Simulation summary

LDA gives a neutral V(Te) center in Zn₃SSeTe (space group #156) (relative to the pure elements, supercell of 24 atoms) (remark: doubtful: it includes the strain energy of another functional's geometry) a formation energy of 3.6 eV.
LDA predicts that the (111) surface of cubic Ag2O (space group Pn-3m) (10.9 Å film) has an IP of 5.4 eV.
GGA-PBE gives Si4GeC3 (space group P-43m) (remark: doubtful) a D(E) averaged from about 0.4 eV below to about 0.4 eV above EF of 0.119 states/eV per atom.
GGA-PBEsol gives a neutral Si(Ge) center in Sn₂GeSiO₈ (space group #10) (48 atoms/cell) an average outward movement of the atoms coordinating the defect site of -0.080 Å and a maximum host-atom displacement of 0.090 Å.
MACE-MPA-0 (machine-learned potential) predicts that a (112̄0) slab of PbSnSb₂ (space group #187) (7.7 Å thick) has a surface energy σ of 0.2 J/m^2.
As measured, bulk RbF (Fm-3m) has an optical gap of 9.5 eV (lowest absorption peak). HSE06@PBE predicts that a (0 0 1) slab of RbF (space group #225) (8.2 Å thick) has a calculated Eg^dir of 6.927 eV.
GFN1-xTB (tight binding) gives a P(Se) center (site 2 of 4) in TaW₃Se₈ (space group #187) (doped with 4.17% phosphorus) a D(E) averaged from about 0.4 eV below to about 0.4 eV above EF of 0.373 states/eV per atom.
GGA-PBE predicts that Mo substituting for W in TiWCS (space group P-6m2) (1 in 8) has a D(E) averaged from about 0.4 eV below to about 0.4 eV above EF of 0.439 states/eV per atom.
GGA-PBE gives a (112̄0) slab of NbSiC₂ (space group #160) (8.0 Å thick) a work function Φ of 4.0 eV.
GGA-PBEsol gives the (010) surface of BaSrF2I2 (space group P21/m) (6.8 Å film) a calculated Eg^dir of 4.063 eV.
GGA-PBE gives a two-dimensional structure of SiSe₂ an E_form of -0.4 eV atom⁻¹.
LDA predicts that the (100) surface of Si3C2Ge (space group I-4m2) (9.8 Å film) has a work function Φ of 4.7 eV.